formula, symmetry, case, experiment, theory, remark, result
ordered Hf0.2Ti0.8N, Immm, -, -, MACE-MPA-0 (machine-learned potential), -, E_form -1.78 eV atom⁻¹
ordered In0.5Al0.5N, Pmc21, -, "In0.5Al0.5N (alloy, wurtzite, P63mc): optical gap = 2.56 eV (film, sputtered on sapphire, degenerate n-type 10^20-10^21 cm-3, Burstein-Moss shifted)", r²SCAN0, -, theoretical electronic band gap 3.56 eV
HgTe, P3221, -, HgTe (F-43m): hole mass = 0.5 m_e, AM05, -, hole conductivity effective mass (directional harmonic mean) 0.639 m_0
hcp Cu, -, biaxially strained by +2% in the (11-20) plane, unstrained Cu (Fm-3m): volume = 11.81 Å³/atom (diffraction), GFN1-xTB (tight binding), -, average volume per atom 14.3 Å³/atom
2H-CuGaO2, P63/mmc, +0.5% biaxial strain in the (11-20) plane, unstrained CuGaO2 (R-3m): volume = 11.32 Å³/atom (diffraction), LDA, -, average volume per atom 10.7 Å³/atom
VBiN2F2, Cmmm, shear strain of +2.25% between the [001] and [100] directions, -, revTPSS, -, density of electronic states g(E) within roughly 0.2 eV on either side of the Fermi level 0.261 states/eV per atom; spin polarization ratio near the Fermi energy -3.48 %; largest local magnetic moment (spin contribution) 1.166 μB
Zr2Hf2Si3Ge, Pm, biaxially strained by -1.2% in the (001) plane, -, PBEsol, -, average volume per atom 17.0 Å³/atom
SnSi2Ge3, P3m1, -, -, PBE, without LO-TO splitting, top zone-centre optical mode 381 1/cm
AlGa3In2N6, P3m1, -, -, PET-OMat-S (machine-learned potential), -, bulk elastic modulus 190 GPa
Cu4RbS3, P4/mmm, shear strain of +3.6% between the [110] and [001] directions, -, PET-OMat-S (machine-learned potential), -, strain energy 1.452 meV per atom; shearing stress (τ) 0.699 GPa
Zn2CdCu2O5, R3m, -, -, PBE, -, density of electronic states g(E) within roughly 0.2 eV on either side of the Fermi level 0.611 states/eV per atom
Al3Ta2Sc2, P6/mmm, "+1% biaxial strain in (0001), no Poisson relaxation", -, PBE, -, density of electronic states g(E) within roughly 0.2 eV on either side of the Fermi level 0.581 states/eV per atom
Mo2WTaSe8, P3m1, -, -, rev-vdW-DF2, -, density of electronic states g(E) within roughly 0.4 eV on either side of the Fermi level 0.204 states/eV per atom
TiPbO3, I4/mcm, -, -, HSE06, -, theoretical electronic band gap 2.72 eV
NiCoFe2, P4/mmm, +1% axial strain along [001] at fixed cross-section, -, LDA, -, average nearest-neighbor distance 2.405 Å; distance from iron to the closest atom in its first coordination shell 2.403 Å; largest Fe–ligand distance in the first coordination shell 2.849 Å
NiTa2S5, Cmcm, biaxially strained by -0.5% in the (010) plane, -, LDA, -, strain energy 0.557 meV per atom; mean in-plane normal stress in the tension-positive convention -0.995 GPa
Pt2WTaTe8, P2/m, -, -, PBEsol, -, density 9.546 g/cm3; average nearest-neighbor distance 2.701 Å; lattice parameter a 5.794 Å; length of lattice vector b 7.598 Å; c lattice constant 7.019 Å; β angle of the conventional unit cell 91.66 °
SnHf2SiO8, I-4m2, -, -, r²SCAN+D3(BJ)-ATM, -, E_form -3.00 eV atom⁻¹
ordered Sc0.8In0.2N, R-3m, biaxially strained by +1.5% in the (0001) plane, -, PBEsol, -, lattice parameter a 3.246 Å; c lattice constant 38.56 Å; density 5.163 g/cm3; average nearest-neighbor distance 2.262 Å; distance from nitrogen to the closest atom in its first coordination shell 2.240 Å; largest N–ligand distance in the first coordination shell 2.318 Å
AgLiH2, Pmn21, -, -, PBEsol, -, E_form -0.16 eV atom⁻¹
BiSbSe3, R3m, -1% uniaxial strain along [11-20], -, PBE+D3(BJ), -, strain energy 0.557 meV per atom; uniaxial normal stress (compression negative) -0.647 GPa
CsTlPtCl3Br3, R3m, -, -, PET-MAD-S 1.6 (machine-learned potential), without LO-TO splitting, top zone-centre optical mode 309 1/cm
C, -, "nanosheet, uniaxial strain of +1% in the sheet plane, transverse to the shortest primitive vector, no Poisson relaxation", -, rSCAN, "doubtful: the k-mesh, or the interpolation on it, may be too coarse; without LO-TO splitting", top zone-centre optical mode 1601 1/cm
GaInO3, R32, biaxially strained by -2.25% in the (0001) plane, -, PBE, doubtful, hole conductivity effective mass (directional harmonic mean) 2.333 m_0; strain energy 13.77 meV per atom